Simulation summary

Calculations on silica (SiO₂) in C2/m with r2SCAN yield a bulk modulus B of 105 GPa. In the lab, SiO2 (rutile type, P42/mnm) shows a bulk modulus of 313 GPa (single crystal, single-crystal XRD compression). Calculations on CoAlO3 in R3c (no spin) with r²SCAN+U yield a bulk modulus B of 263 GPa. With r2SCAN, we obtain for Ni₁₂Al₁₁Si in P3 a bulk modulus B of 174 GPa. Calculations on CuMn(CO₃)₂ in C2/m with r²SCAN+U yield a bulk modulus B of 69 GPa. With r²SCAN+U, we obtain for Mg3MnFe4Mo4O16 in P2 a bulk modulus B of 176 GPa. With PBEsol, we obtain for MnFe in Pnma a bulk modulus B of 321 GPa. With r2SCAN, we obtain for TiFeIrSi in F-43m a bulk modulus B of 226 GPa. Calculations on bismuth diselenide (BiSe₂) in C2/m with r²SCAN+D4 yield a bulk modulus B of 25 GPa.